First-principles data

PBEsol run on BaFe2HfO6 (R3, No. 146), -2.4% (0001) biaxial strain finished: a = 5.286 Å, c-axis lattice parameter = 14.56 Å, density = 7.402 g/cm3, mean nearest-neighbour distance = 2.010 Å, min. Ba–1NN distance = 2.574 Å, longest center-to-vertex distance in the Ba coordination polyhedron = 2.779 Å
rev-vdW-DF2 run on molybdenum(VI) oxide (MoO3) (Cmcm, No. 63), under an applied pressure of 2 GPa finished: a = 3.758 Å, unit cell dimension b = 13.74 Å, c-axis lattice parameter = 3.747 Å, density = 4.943 g/cm3, mean nearest-neighbour distance = 1.800 Å, min. O–1NN distance = 1.679 Å; vs expt.: MoO3 (Pnma) at ambient pressure: density 4.7 g/cm³ (given as relative density)
r2SCAN run on Ti2MoCN2 (P-3m1, No. 164), uniaxial [1-100] strain of +2.4% finished: a = 3.067 Å, c-axis lattice parameter = 14.96 Å, density = 6.412 g/cm3, mean nearest-neighbour distance = 2.126 Å, min. N–1NN distance = 2.110 Å, longest center-to-vertex distance in the N coordination polyhedron = 2.269 Å
PBEsol run on Mg2GeO2S2 (Cm, No. 8), +2.4% (001) biaxial strain finished: a = 11.87 Å, unit cell dimension b = 6.862 Å, c-axis lattice parameter = 5.410 Å, density = 3.277 g/cm3, mean nearest-neighbour distance = 2.021 Å, min. Mg–1NN distance = 2.106 Å
PBE run on Ti5TaC4 (P3m1, No. 156) finished: a = 3.087 Å, c-axis lattice parameter = 15.20 Å, density = 6.198 g/cm3, mean nearest-neighbour distance = 2.109 Å
PBE+U run on LiVAs2O7 (P21) finished: a = 5.092 Å, unit cell dimension b = 8.447 Å, c-axis lattice parameter = 7.443 Å, interaxial angle β in the conventional cell = 109.2 °
PBEsol run on Pb2Mg3As2O2 (I4/mmm, No. 139) finished: a = 4.188 Å, c-axis lattice parameter = 18.73 Å, density = 6.765 g/cm3, mean nearest-neighbour distance = 2.460 Å
PBE+U run on melilite-type K2CoV2O7 finished: a = 8.578 Å, c-axis lattice parameter = 5.718 Å; vs expt.: a = 8.457, c = 5.573 Å (powder X-ray diffraction)
PBE run on CdPbBi2 (P-4m2, No. 115), under an applied pressure of 2 GPa finished: a = 4.837 Å, c-axis lattice parameter = 6.666 Å, density = 7.852 g/cm3, mean nearest-neighbour distance = 2.902 Å, mean distance between the bismuth site and the 4 closest atoms = 2.939 Å
PBEsol run on γ′-TaCo3, under an applied pressure of 3 GPa finished: a = 3.575 Å, density = 13.00 g/cm3, mean nearest-neighbour distance = 2.528 Å, min. Co–1NN distance = 2.528 Å, longest center-to-vertex distance in the Co coordination polyhedron = 2.528 Å, change in cell volume = -1.067 %; vs expt.: TaCo3 (Pm-3m) at ambient pressure: a = 3.647 Å (295 K); TaCo3 (α, Cu3Au type, Pm-3m) at ambient pressure: density 12.25 g/cm³ (X-ray density, metastable phase, X-ray diffraction)
PBEsol run on K2SnGeCl6 (P4/mmm, No. 123), under an applied pressure of 8 GPa finished: a = 4.996 Å, c-axis lattice parameter = 9.951 Å, density = 3.224 g/cm3, mean nearest-neighbour distance = 2.658 Å
PBE run on InGaPSb (Pm, No. 6) finished: a = 7.088 Å, unit cell dimension b = 4.270 Å, c-axis lattice parameter = 7.442 Å, density = 4.973 g/cm3, mean nearest-neighbour distance = 2.535 Å, interaxial angle β in the conventional cell = 90.06 °
PBE run on LaNdO3 (P3m1, No. 156) finished: a = 3.873 Å, c-axis lattice parameter = 6.156 Å, density = 6.878 g/cm3, mean nearest-neighbour distance = 2.398 Å, min. O–1NN distance = 2.307 Å, longest center-to-vertex distance in the O coordination polyhedron = 2.751 Å
PBE+U run on LiCoVF6 (P321, No. 150) finished: a = 8.763 Å, c-axis lattice parameter = 4.571 Å
PBE run on Na2BiSbO6 (R3, No. 146) finished: a = 5.534 Å, c-axis lattice parameter = 16.25 Å, density = 5.466 g/cm3, mean nearest-neighbour distance = 2.109 Å, min. Bi–1NN distance = 2.131 Å, longest center-to-vertex distance in the Bi coordination polyhedron = 2.169 Å
PBE+D3(BJ) run on CdCl2-type NiCl2 (R-3m), at 1.5 GPa finished: a = 3.422 Å, c-axis lattice parameter = 16.52 Å, density = 3.853 g/cm3, mean nearest-neighbour distance = 2.370 Å, min. Cl–1NN distance = 2.370 Å, longest center-to-vertex distance in the Cl coordination polyhedron = 2.370 Å; vs expt.: NiCl2 (R-3m) at ambient pressure: a = 3.465, c = 17.304 Å (single crystal, single-crystal X-ray diffraction); NiCl2 (hexagonal, R-3m) at ambient pressure: density 3.55 g/cm³ (298 K)
PBEsol run on CoNi2Cu (P2/m, No. 10), -3.6% (010) biaxial strain finished: a = 4.142 Å, unit cell dimension b = 2.519 Å, c-axis lattice parameter = 4.161 Å, density = 9.798 g/cm3, mean nearest-neighbour distance = 2.364 Å, min. Ni–1NN distance = 2.364 Å
PBE run on Hf3Cr3B (Fd-3m, No. 227) finished: a = 12.08 Å
PBE run on Rh3Ni2B4 (P63/mmc, No. 194) finished: a = 3.332 Å, c-axis lattice parameter = 18.96 Å
PBEsol run on germanium disulfide (GeS2), two-dimensional crystal finished: a = 3.463 Å, mean nearest-neighbour distance = 2.243 Å, thickness t measured between outermost atomic centres = 2.850 Å
PBEsol run on ordered InP0.5Sb0.5 (R3m, No. 160) finished: a = 4.377 Å, c-axis lattice parameter = 21.57 Å, density = 5.321 g/cm3, mean nearest-neighbour distance = 2.619 Å
PBE run on GeBiSbTe4 (I-4m2, No. 119) finished: a = 6.181 Å, c-axis lattice parameter = 12.15 Å, density = 6.535 g/cm3, mean nearest-neighbour distance = 3.049 Å
PBEsol run on TaWMo2N2 (P21/m), -1.5% uniaxial strain along [100] finished: a = 5.997 Å, unit cell dimension b = 3.065 Å, c-axis lattice parameter = 7.773 Å, density = 13.59 g/cm3, mean nearest-neighbour distance = 2.140 Å, min. W–1NN distance = 2.150 Å
PBE run on LuInGaAlO6 (Cm, No. 8) finished: a = 12.08 Å, unit cell dimension b = 3.262 Å, c-axis lattice parameter = 6.061 Å, density = 6.752 g/cm3, mean nearest-neighbour distance = 1.941 Å, interaxial angle β in the conventional cell = 96.72 °